DFT results

Q: What does DFT-PBE give for Ru3Mo (#156) (+3% uniaxial strain along [0001])?
A: The V/N is 14.5 Å³/atom.

In the lab, unstrained Si (Fd-3m) shows a volume of 20.02 Å³/atom (diffraction).
Q: What does DFT-r2SCAN give for 2H-Si (-2.25% biaxial strain in the (0001) plane)?
A: The V/N is 19.4 Å³/atom.

Task: estimate the DFT-PBEsol result for NiSc3Si3 (#12) (-4.5% biaxial strain in the (001) plane).
Answer: V/N 15.4 Å³/atom

Q: What does DFT-PBE give for ZnAl (R-3m)?
A: The V/N is 15.9 Å³/atom.